{"formula": "Ga2InN3", "sg": "Cmc21", "xc": "PBE+D3", "theoretical bandgap [eV]": 0.61}
{"formula": "BaLiB3S6", "sg": "Cc", "xc": "DFT (r2SCAN)", "theoretical bandgap [eV]": 3.17}
{"formula": "InAlP2", "sg": "P-4m2", "xc": "GW (G0W0@PBE)", "theoretical bandgap [eV]": 2.09, "lab value": "Al0.5In0.5P (alloy, F-43m): smallest direct gap 2.69 eV (film, 5 K)"}
{"formula": "(010) orthorhombic BaF2 surface", "case": "8.2 Å slab", "xc": "HSE06@PBE", "theoretical bandgap [eV]": 7.76, "lab value": "bulk BaF2 (cubic fluorite, Fm-3m): band gap 11.0 eV"}
{"formula": "reidite-type HfSiO4", "xc": "PBE0", "theoretical bandgap [eV]": 7.56, "lab value": "HfSiO4 (amorphous): band gap 6.0 eV"}
{"formula": "TiSi", "case": "(100) film, about 11 Å thick, with Zr for the outermost Ti", "xc": "revPBE", "theoretical bandgap [eV]": 0.00}
{"formula": "3R-WS2", "sg": "R3m", "case": "sheet, 3 layers", "xc": "PBE0", "theoretical bandgap [eV]": 2.34, "lab value": "WS2 (R3m): optical gap 2.02 eV (film, 1 layer, photoluminescence band centre)"}
{"formula": "GeTiO3", "sg": "R-3", "xc": "DFT-LDA", "theoretical bandgap [eV]": 1.03}